Calculated properties

Q: What does DFT-HSE06 give for CsAg2I3 [Pnma]?
A: The theoretical minimum vertical gap between the valence and conduction bands is 3.36 eV.

As measured, CdSiAs2 (I-42d) has a band gap of 1.52 eV, a band gap of 1.55 eV and a density of 5.117 g/cm³ (chalcopyrite, X-ray).
Task: estimate the HSE06+D3 result for chalcopyrite CdSiAs₂.
Answer: theoretical minimum vertical gap between the valence and conduction bands 1.69 eV, theoretical energy gap including spin-orbit interaction 1.64 eV, mass density 5.24 g/cm3 and energy above the lowest-energy combination of other phases -45 meV atom⁻¹

Q: What does HSE06+D3 give for Ba₃CaAs₂F₂ [P2₁]?
A: The theoretical minimum vertical gap between the valence and conduction bands is 2.25 eV, the theoretical energy gap including spin-orbit interaction is 2.15 eV, the mass density is 5.00 g/cm3 and the energy above the lowest-energy combination of other phases is 29 meV atom⁻¹.

Experiment gives KVO3 (Pbcm) a band gap of 3.1 eV (powder, 295 K, diffuse reflectance).
Task: estimate the DFT-HSE06 result for KVO₃ [Pbcn].
Answer: theoretical minimum vertical gap between the valence and conduction bands 4.80 eV

Q: What does DFT-HSE06 give for TlZn₂RhSe₄ [P3m1]?
A: The theoretical minimum vertical gap between the valence and conduction bands is 1.82 eV and the mass density is 6.79 g/cm3.

Measurements on Cr2O3 (corundum, R-3c) find a smallest direct gap of 3.2 eV (film, 300 K, UV-Vis-IR absorption).
Q: What does DFT-HSE06 give for Cr2O3 [Pbcn]?
A: The theoretical minimum vertical gap between the valence and conduction bands is 4.54 eV.

Q: What does DFT-HSE06 give for Ba2B4Se13 [P21/c]?
A: The theoretical minimum vertical gap between the valence and conduction bands is 2.31 eV, the theoretical energy gap including spin-orbit interaction is 2.31 eV, the mass density is 4.56 g/cm3 and the energy above the lowest-energy combination of other phases is -10 meV atom⁻¹.

Task: estimate the DFT-HSE06 result for Ga₇Te₁₀ [R32].
Answer: theoretical minimum vertical gap between the valence and conduction bands 1.62 eV

Q: What does r2SCANh give for Cs₂Cd₃OS₃ [C2]?
A: The theoretical minimum vertical gap between the valence and conduction bands is 2.84 eV, the mass density is 4.68 g/cm3 and the energy above the lowest-energy combination of other phases is 63 meV atom⁻¹.

Q: What does DFT-HSE06 give for VAsO₄ [Cmcm]?
A: The theoretical minimum vertical gap between the valence and conduction bands is 3.17 eV, the mass density is 4.52 g/cm3 and the energy above the lowest-energy combination of other phases is -8 meV atom⁻¹.

Q: What does DFT-HSE06 give for Li2ZnGeSe2S2 [Pc]?
A: The theoretical minimum vertical gap between the valence and conduction bands is 3.48 eV and the theoretical energy gap including spin-orbit interaction is 3.24 eV.

Q: What does DFT-HSE06 give for BaNb₂O₄ [Cmm2]?
A: The theoretical minimum vertical gap between the valence and conduction bands is 1.34 eV.

Task: estimate the DFT-HSE06 result for BaTaSbO₆ [P312].
Answer: theoretical minimum vertical gap between the valence and conduction bands 4.51 eV and theoretical energy gap including spin-orbit interaction 4.49 eV

Q: What does DFT-HSE06 give for X1-La₂SiO₅?
A: The theoretical minimum vertical gap between the valence and conduction bands is 6.27 eV, the mass density is 5.45 g/cm3 and the energy above the lowest-energy combination of other phases is -35 meV atom⁻¹.

Experiment gives Bi2MgO6 (P42/mnm) an optical gap of 1.61 eV (diffuse reflectance).
Q: What does r2SCAN+rVV10 give for Bi₂MgO₆ [P-31m]?
A: The theoretical minimum vertical gap between the valence and conduction bands is 1.18 eV.

Q: What does DFT-HSE06 give for Sr3Zr2O7 [I4/mmm]?
A: The theoretical minimum vertical gap between the valence and conduction bands is 5.03 eV and the theoretical energy gap including spin-orbit interaction is 4.75 eV.